Simulation summary

When rock-salt PbSe is calculated with PBE, the volume is 30.0 Å³/atom. When it is measured, the volume is 28.71 Å³/atom (diffraction).